Simulation summary

r2SCAN predicts that Li$_4$Si$_3$B$_4$F$_{28}$ [#217] has a compression modulus of 21 GPa. r2SCAN gives GaFe$_5$Zn$_5$GeS$_{16}$ [#1] an E$_{form}$ of -0.57 eV per atom. r2SCAN+U predicts that copper pyrovanadate [#43] has a site magnetic moment (max.) of 0.65 μ_B, a μ$_{0M}$ of 0.00 T and a magnetic energy difference ΔE = E$_{other}$ − E$_{FM}$ (lowest-energy other order) of -9 meV per magnetic atom. As measured, Cu2V2O7 (Fdd2) has an ordered moment of 0.84 μB (for Cu, 5 K, neutron powder diffraction). r2SCAN+rVV10 gives PtCuSe$_2$ [#12] an atomic volume of 19.1 Å³ per atom. r2SCAN gives a (110)-oriented surface of Be$_4$Nb$_3$TaB$_4$ [#101] a surface energy per unit area of 3.88 J/m2. r2SCAN gives Sc3Ti12MnC16 [Im-3m] an E$_{form}$ of -0.76 eV per atom. r2SCAN gives AlCo$_8$ [#139] a compression modulus of 197 GPa. PBEsol gives ScCoPdSn [P4/nmm] an elastic shear modulus of 54 GPa and a Young's modulus E of 145 GPa. r2SCAN gives Ga$_2$ZnSiN$_4$ [#31] a net magnetization of 0.00 μB per atom. r2SCAN gives RuCo$_2$Mg$_3$ [#164] (ISPIN = 1) a mass density of 5.71 g cm⁻³, an E$_{coh}$ per atom of 3.11 eV per atom and a density of states at the Fermi energy of 1.413 per eV per atom. r2SCAN gives SnInV$_6$ [#38] (remark: the magnetic order is undecided) a net magnetization of 0.04 μB per atom. r2SCAN predicts that Pd$_8$Co$_6$Hf [#147] has a calculated bandgap of 0.00 eV.